CuSeS3 (space group C2) by r2SCAN+rVV10 → V/N 23.2 A^3/atom
copper peroxide (space group Pbca) by r2SCAN+U → V/N 9.8 A^3/atom; vs measured: CuO2 (Fmmm): volume = 18.93 Å³/atom (diffraction)
Y2Fe3RhGe4 (space group Ibam) by r2SCAN → V/N 16.9 A^3/atom
ordered FeAs0.5P0.5 (space group P21/m) by PBEsol → V/N 11.9 A^3/atom
CaMnHf2Se6 (space group Fdd2) by r2SCAN → V/N 25.7 A^3/atom
YReNSeF2 (space group P-1) by r2SCAN+rVV10 → V/N 16.4 A^3/atom
AlMo3N5 (space group P-1) by r2SCAN → V/N 10.2 A^3/atom
FeAlRh2O6 (space group Pmma) by r2SCAN+U → V/N 10.2 A^3/atom
TiRu2 (space group P21/m) by r2SCAN → V/N 14.2 A^3/atom
Co4Ni7PtH (space group P4/mmm) by r2SCAN → V/N 10.4 A^3/atom
CsIn4Bi3 (space group R-3c) by r2SCAN+rVV10 → V/N 38.2 A^3/atom
Ba3RhSe5 (space group P21/c) by r2SCAN → V/N 31.3 A^3/atom